First-principles data

Q: What does GGA-PBE give for MnFePdNi9 (space group P4mm)?
A: The total magnetic moment per atom is 1.0 μB per atom.

Q: What does GGA-PBEsol give for As4Cu6K3Na3 (space group Cm)?
A: The minimum distance from Na to its nearest neighbors is 3.098 angstrom and the d_max from Na to its first coordination shell is 3.898 angstrom.

Q: What does rev-vdW-DF2 give for Mo3ReS8 (space group Imm2) (+1.5% [100] uniaxial strain)?
A: The V/N is 18 Å^3/atom.

Q: What does GGA-PBEsol give for GaIn2O6Sc (space group R3)?
A: The average electron effective mass is 0.27 m₀.

Task: estimate the GGA-PBE result for NW (space group P6_3mc) ((0001) plane strained biaxially by -3.6%).
Answer: density of states within about 0.2 eV of the Fermi energy 0.603 states/eV per atom, mean Fermi velocity ⟨vF⟩ 4.349 10⁵ m/s, strain energy 47.76 meV per atom and average in-plane stress (tensile positive) -19.39 GPa

In the lab, unstrained Mg2Sn (Fm-3m) shows a shear modulus of 34.2 GPa (single crystal, isotropic average of measured single-crystal elastic constants), a C11 of 82.4 GPa (sound velocities), a C12 of 20.8 GPa and a C44 of 36.6 GPa.
Task: estimate the AM05 result for antifluorite Mg2Sn (space group Fm-3m) (with the lattice vectors of Mg2Pb).
Answer: polycrystalline shear modulus in the Voigt-Reuss-Hill approximation 24.55 GPa, Young's modulus (Voigt–Reuss–Hill average) 59.70 GPa, elastic modulus C11 63.20 GPa, elastic modulus C12 20.97 GPa, elastic modulus C44 27.14 GPa and VRH Poisson's ratio 0.216

Task: estimate the PBE+D3(BJ) result for SrCaPI (space group Pmm2) (at 3 GPa).
Answer: V/N 37 Å^3/atom

Task: estimate the GGA-PBEsol result for Ge2PbSn (space group P-4m2) (-2% [001] uniaxial strain).
Answer: strain energy 1.850 meV per atom and uniaxial stress (+ tensile, − compressive) -0.925 GPa

Task: estimate the rev-vdW-DF2 result for O2PbZn (space group P4mm) (-3% [100] uniaxial strain) (remark: doubtful).
Answer: directionally averaged hole effective mass (harmonic mean) 0.730 m₀

Q: What does GGA-PBE give for Bi2Pd3Se2 (space group C2/m) ((100)-plane biaxial strain: +2%, cell clamped out of plane)?
A: The density of states within about 0.4 eV of the Fermi energy is 0.348 states/eV per atom, the strain energy is 5.087 meV per atom and the average in-plane stress (tensile positive) is 2.004 GPa.

Q: What does GGA-PBEsol give for Mg2SiGeO6 (space group R3)?
A: The average electron effective mass is 0.39 m₀.

Q: What does LDA give for CaAl2HfO6 (space group Imm2) (+2.4% uniaxial strain along [100])?
A: The average electron effective mass is 1.07 m₀.

Q: What does GGA-PBE give for Ca2MgPbGe2 (space group P-4m2) (remark: without LO-TO splitting)?
A: The top zone-centre optical mode is 226 cm-1.

As measured, BN (P63/mmc) has a band gap of 5.9 eV (hexagonal, direct).
Q: What does vdW-DF-cx give for h-BN (space group P63/mmc)?
A: The calculated energy band gap is 3.1 eV.

Task: estimate the SCAN result for Hf3SnO8 (space group Amm2).
Answer: average electron effective mass 0.54 m₀

Task: estimate the GGA-PBEsol result for C3Ta2V (space group P-3m1) (-0.8% [0001] uniaxial strain).
Answer: density of states within about 0.2 eV of the Fermi energy 0.405 states/eV per atom